First-principles data

Calculations on AgZn₂InS₄ (I4̄2m) with r2SCAN yield a compression modulus of 69 GPa.
With HSE06+D3, we obtain for InGa3As4 (I-42m) a magnetization M of 0.0 μ_B/atom.
Calculations on Sr₂Pa₂O₇ (Fd3̄m) with r2SCAN yield a magnetization M of 0.0 μ_B/atom.
With r2SCAN, we obtain for Mn₂Co₅Ir₁₃ (P4/mmm) an atomic volume of 13 Å^3/atom.
With r2SCAN, we obtain for Pt5Al6O12 (P-62m) a ΔH_f of -2.2 eV per atom.
With r2SCAN, we obtain for TiSi₂AsPS₂ (Pnma) an atomic volume of 22 Å^3/atom.
With HSE06, we obtain for Ba₂TiO₄ (P2₁/c) a theoretical E_g^dir of 5.88 eV, a theoretical E_g (with SOC) of 5.76 eV, a calculated density of 5.15 g cm⁻³ and an energy above the convex hull of competing phases of -41 meV per atom. Measurements on it find a density of 5.3 g/cm³ (pycnometric).
Calculations on MnUO₄ (Imma) with r2SCAN+U yield a shear modulus of 54 GPa and an elastic modulus (E) of 135 GPa.
With RPBE, we obtain for the (110) face of TiVSb₄ (P4/mcc) (slab: large) an adsorption energy of atomic hydrogen at the GGA-RPBE level of -0.44 eV, an adsorption energy of atomic nitrogen at the GGA-RPBE level of -0.78 eV and a RPBE adsorption energy difference E_ads(H) − E_ads(N) of 0.34 eV.
Calculations on ordered Sr₂Ca₃O₁₃P₃ (P3̄) with r2SCAN yield an E_ST (hole) of 1.68 eV and a separation between the STH level and the top of the valence band of 3.25 eV.
With r2SCAN, we obtain for EuAl₃₅ON₃₅ (P3m1) an atomic volume of 11 Å^3/atom.
Calculations on ordered Ba₀.₅Sr₀.₅AlSiN₃ (Pmc2₁) with HSE06 yield a ΔH_f of -1.3 eV per atom.
Calculations on the (001) face of Cs₄La₇Th₅Ge₁₀Se₁₄ (P1) with r2SCAN yield a specific surface energy of 0.2 J/m2.
Calculations on rock salt ScAs (Fm3̄m) with r2SCAN yield a shear modulus of 61 GPa and an elastic modulus (E) of 150 GPa.
Calculations on K₂TiSb₂S₆ (P3̄) with r2SCAN+rVV10 yield a shear modulus of 19 GPa and an elastic modulus (E) of 49 GPa.
With r2SCANh, we obtain for CuZn₆Be₆InS₁₄ (R3) a theoretical energy gap of 2.8 eV.
With r2SCAN, we obtain for the (130) face of La₂WO₆ (Ccce) a specific surface energy of 0.8 J/m2.
Calculations on Ba₃In₂Te₄ (P3̄m1) with HSE06 yield a theoretical E_g^dir of 1.77 eV and a theoretical E_g (with SOC) of 1.24 eV.
Calculations on BaAl₂ (Imma) with r2SCAN yield a calculated density of 3.89 g cm⁻³, a crystal binding energy relative to isolated atoms of 3.36 eV per atom and an electronic DOS g(E_F) of 0.112 per eV per atom.
With HSE06, we obtain for MoSeS (Pmma) a theoretical E_g^dir of 1.83 eV and a theoretical E_g (with SOC) of 1.48 eV. As measured, MoSeS (P3m1) has a band gap of 1.96 eV (film, 1 layer, 13 K, scanning tunnelling spectroscopy).
Calculations on CsIr₄Ga₄ (P4/mmm) with PBEsol yield a calculated density of 11.29 g cm⁻³, an energy above the convex hull of competing phases of 197 meV per atom and an electronic DOS g(E_F) of 0.36 per eV per atom.
With HSE06, we obtain for Sc₂Al₄O₉ (P3̄c1) an atomic volume of 9 Å^3/atom.
Calculations on the (001) surface of Sb2O(SO4)(TeO3) (P-1) with r2SCAN yield an ionization potential (IP) of 7.8 eV.
Calculations on BiSi₄N₇ (F4̄3m) with r2SCAN yield a calculated density of 4.86 g cm⁻³, a crystal binding energy relative to isolated atoms of 5.04 eV per atom and an electronic DOS g(E_F) of 0.188 per eV per atom.
Calculations on SrLaSc₃RuSn₂ (P4mm) with r2SCAN yield a shear modulus of 37 GPa and an elastic modulus (E) of 93 GPa.
With r2SCAN, we obtain for La₂Ir₂O (Fd3̄m) a theoretical energy gap of 0.0 eV.
Calculations on the (201) face of TiNb₂Co₂NiSi₃ (P2₁/c) (no spin) with r2SCAN yield a workfunction of 4.4 eV.
With r2SCAN, we obtain for Li₄CaGd₂Al₂N₆ (C2/m) (remark: the magnetic order is undecided) a ferromagnetic stabilization energy relative to the lowest competing magnetic order of 0.0 meV per magnetic atom.
Calculations on neutral V_Pt in TaPt₅Zn (P4/mmm) (Pt-rich) with PBEsol yield a defect formation enthalpy ΔH_f of 1.6 eV.
Calculations on the (010) face of Hf₃O₃N₂ (Cmc2₁) with r2SCAN yield a specific surface energy of 1.4 J/m2.
Calculations on TlS₂ (I4/mcm) with r2SCAN+rVV10 yield an area-averaged γ of the equilibrium crystal shape (ECS) of 0.35 J/m2, an equilibrium morphology flatness of 1.15, an equilibrium crystal shape (ECS) elongation of 1, a Wadell sphericity of the Wulff polyhedron of 0.95 and an E_form (5 nm NP) of -0.138 eV per atom.
Calculations on CsGdRu4Si2As2 (P4/mmm) with r2SCAN yield an atomic volume of 21 Å^3/atom.